## Hf₂TiCN₂ (space group P3̄m1)
r2SCAN meta-GGA results
D_calc: 11.00 g/cm^3
average nearest-neighbour interatomic distance: 2.225 Å
cell parameter a: 3.174 Å
lattice constant c: 7.697 Å
mean distance between the titanium site and the 6 closest atoms: 2.189 Å

## YSc₂In₂N₅ (yttrium scandium indium nitride) (space group R3̄m), (0001)-plane biaxial strain: -1%
DFT (PBE) results
cell volume per atom: 12.6 A^3/atom

## InAlO₃ (indium aluminum oxide) (space group R32), in the InGaO₃ lattice
WC results
theoretical band gap: 1.81 eV

## CoPt₃GeSi₃ (space group Pm), at p = 8 GPa
DFT (PBE) results
density of states N(E) averaged over approximately E_F ± 0.2 eV: 0.282 states/eV per atom

## TaTi₃Si₄ (tantalum titanium silicide) (space group Pm)
WC results
density of states N(E) averaged over approximately E_F ± 0.2 eV: 0.479 states/eV per atom

## tetragonal BaTiO3 (space group P4mm), -1.2% uniaxial strain along [110]
HSEsol results
theoretical smallest valence-to-conduction band gap at the same k-point: 3.639 eV
experiment: unstrained BaTiO3 (tetragonal, P4mm): smallest direct gap 3.05 eV (single crystal, 298 K, from k^2 extrapolation, optical absorption edge)

## intermetallic Zr₂Ag (space group I4/mmm), -1% uniaxial strain parallel to [100]
LDA (VWN) results
density of states N(E) averaged over approximately E_F ± 0.2 eV: 0.671 states/eV per atom
average v_F: 4.002 10⁵ m/s

## YGa₅N₆ (yttrium gallium nitride) (space group P2/m)
LAK results
remark: doubtful: it includes the strain energy of another functional's geometry
ΔH_f: -0.37 eV/atom

## intermetallic TiCu (space group P6̄m2), at p = 2.5 GPa
DFT (PBEsol) results
cell parameter a: 2.629 Å
lattice constant c: 4.507 Å
D_calc: 6.859 g/cm^3
average nearest-neighbour interatomic distance: 2.629 Å
minimum distance from Cu to its nearest neighbors: 2.629 Å
maximum first-shell bond length around copper: 2.717 Å
experiment: TiCu (amorphous) at ambient pressure: density 6.25 g/cm³

## ordered AlSb₀.₂₅As₀.₇₅ (space group P4̄3m), (001)-plane biaxial strain: +0.75%
GFN1-xTB (tight binding) results
cell volume per atom: 22.7 A^3/atom

## cubic Cu₂Te
SevenNet-l3i5 (machine-learned potential) results
elastic stiffness coefficient c11: 68.98 GPa
elastic stiffness coefficient c12: 86.86 GPa
elastic stiffness coefficient c44: -20.69 GPa

## CuBiOTe (space group P4/nmm), (001)-plane biaxial strain: -1%
MACE-MPA-0 (machine-learned potential) results
E_strained − E_unstrained: 1.477 meV per atom
mean in-plane stress (negative in compression): -1.205 GPa

## NaAlNBr (space group R3m), at 2 GPa
DFT (PBEsol) results
cell parameter a: 3.774 Å
lattice constant c: 20.65 Å
D_calc: 2.813 g/cm^3
average nearest-neighbour interatomic distance: 2.082 Å
minimum distance from N to its nearest neighbors: 1.689 Å
maximum first-shell bond length around nitrogen: 1.689 Å

## Sn3S5Se (space group P3m1), +1.5% uniaxial strain along [0001]
SevenNet-l3i5+D3(BJ) (machine-learned potential) results
E_strained − E_unstrained: 0.396 meV per atom
axial stress under uniaxial loading (tensile positive): 0.338 GPa

## In5Al3N4P4 (space group P3m1), +3% biaxial strain in the (0001) plane
DFT (PBE) results
cell volume per atom: 19.6 A^3/atom

## ordered Cd₀.₅Hg₀.₂₅Zn₀.₂₅S (space group P3m1), P3m1 ordering, 20% unlike pairs
Stillinger-Weber (force field) results
energy relative to the P3m1 ordering with 40% unlike pairs: -0.462 meV per atom

## Zr₂InC MAX phase (space group P6₃/mmc), +3% biaxial strain parallel to (0001), zero out-of-plane strain
r2SCAN meta-GGA results
average nearest-neighbour interatomic distance: 2.566 Å
minimum distance from Zr to its nearest neighbors: 2.344 Å
maximum first-shell bond length around zirconium: 2.344 Å

## body-centered cubic As, at p = 0.5 GPa
DFT (PBE) results
B_0: 88 GPa
experiment: As (R-3m) at ambient pressure: bulk modulus 63.1 GPa (298 K)

## ordered NaTa₀.₅Nb₀.₅O₃ (space group R3̄)
HSE06@PBE results
theoretical smallest valence-to-conduction band gap at the same k-point: 4.230 eV

## LuNiFeO₄ (lutetium nickel iron oxide) (space group R3m)
DFT (PBE) results
cell volume per atom: 11.8 A^3/atom

## ordered Ga₀.₇₅Al₀.₂₅Sb₀.₇₅As₀.₂₅ (space group Amm2), (001)-plane biaxial strain: -1.2%
CHGNet 0.3.0 (machine-learned potential) results
cell volume per atom: 27.9 A^3/atom

## Cd₂Al₂O₅ (cadmium aluminum oxide) (space group P3̄m1), at p = 4 GPa
rev-vdW-DF2 results
cell volume per atom: 10.8 A^3/atom

## ordered Si₀.₅Ge₂.₅N₄ (space group Pm), -0.75% uniaxial strain parallel to [001]
mBJ results
electron band mass: 0.34 m_0

## TiO2 (space group P42/mnm), on the lattice of VO2
PET-OMAD-S (machine-learned potential) results
lowest optical-branch frequency at the BZ center (negative for an imaginary mode): 99.21 cm-1

## GeAs2Te4 (space group I-4m2), at 2 GPa
DFT (PBEsol) results
remark: doubtful
density of states N(E) averaged over approximately E_F ± 0.2 eV: 0.356 states/eV per atom

## Cd2Hg2SeTe3 (space group Pmm2)
Stillinger-Weber (force field) results
remark: without LO-TO splitting
highest Γ-point phonon frequency: 228 cm-1

## Hf2ZrC3 (space group P2/m)
DFT-LDA results
remark: doubtful: it includes the strain energy of another functional's geometry
ΔH_f: -0.98 eV/atom

## ordered W₀.₅Mo₀.₅Te₂, free-standing 2D crystal
DFT (PBE) results
remark: doubtful: it includes the strain energy of another functional's geometry
ΔH_f: -0.16 eV/atom

## Ge₂CSe₆ (space group C222)
MACE-MPA-0 (machine-learned potential) results
remark: doubtful: it relaxed to a cell whose proportions differ from the given one's by over 8%; without LO-TO splitting
highest Γ-point phonon frequency: 398 cm-1

## NbP (niobium phosphide) (space group I4₁md)
PET-OMat-S (machine-learned potential) results
ΔH_f: -0.99 eV/atom

## MoSSe, free-standing 2D crystal
DFT (PBE) results
remark: doubtful
electron affinity χ: 4.49 eV

## rutile NbO₂
DFT (PBEsol) results
cell volume per atom: 11.6 A^3/atom
experiment: NbO2 (I41/a): volume 11.68 Å³/atom (diffraction)